Task: estimate the DFT-PBEsol result for rhombohedral HgMgSeTe (R3m).
Answer: V/N 30 Å^3/atom

Task: estimate the PBE+D3(BJ) result for hexagonal MoSe4Ti (P-6m2).
Answer: formation enthalpy -0.8 eV/atom

Q: What does DFT-PBE give for monoclinic Ga3InN4 (Cm) (-1% biaxial strain in the (100) plane)?
A: The V/N is 13 Å^3/atom.

Task: estimate the DFT-PBE result for tetragonal As2BaMo2 (I4/mmm).
Answer: V/N 22 Å^3/atom

Task: estimate the DFT-r2SCAN result for hexagonal AuGaMg (P-62m) (-2% biaxial strain in the (11-20) plane).
Answer: V/N 17 Å^3/atom
Experimentally, unstrained AuGaMg (P-62m) has a volume of 17.62 Å³/atom (296 K, diffraction).

Task: estimate the DFT-PBEsol result for cubic Pb3Sr (Pm-3m).
Answer: V/N 30 Å^3/atom
As measured, Pb3Sr (P4/mmm) has a volume of 30.84 Å³/atom (diffraction).

Q: What does RPBE give for 4H-carborundum (P6_3mc) (+1.5% biaxial strain in the (0001) plane)?
A: The hole conductivity effective mass (directional harmonic mean) is 0.506 m_e, the energy relative to the unstrained structure is 8.310 meV atom⁻¹ and the direction-averaged in-plane stress σip (positive for tension) is 8.027 GPa.
Measurements on unstrained SiC (4H, P63mc) find a hole mass of 1 m_e (density-of-states).

Task: estimate the DFT-r2SCAN result for tetragonal Al2InSb3 (I-4m2) (on the lattice of GaAl2Sb3).
Answer: wavenumber of the lowest-lying optical phonon at the Brillouin zone centre (negative if imaginary) 44.03 cm⁻¹

Task: estimate the GW (G0W0 from PBE) result for antiperovskite BiCa3N (Pm-3m).
Answer: calculated minimum direct band gap 0.835 eV

Q: What does DFT-PBE give for trigonal GeSi3 (P3m1) (+1% biaxial strain in the (10-10) plane) (remark: without LO-TO splitting)?
A: The top zone-centre optical mode is 476 cm⁻¹.
As measured, Si0.75Ge0.25 (diamond-type random alloy, Fd-3m) has a highest zone-centre phonon of 502 cm⁻¹ (film, 300 K, Raman scattering).

Task: estimate the DFT-HSE06 result for trigonal SSe5Sn3 (P3m1).
Answer: calculated minimum direct band gap 1.434 eV
Experimentally, SSe5Sn3 (alloy, P-3m1) has an optical gap of 1.41 eV (300 K, piezoreflectance).

Task: estimate the PBE+D3 result for monoclinic Bi2Cl8S2Zn3 (C2/m).
Answer: electron band mass 0.74 m_e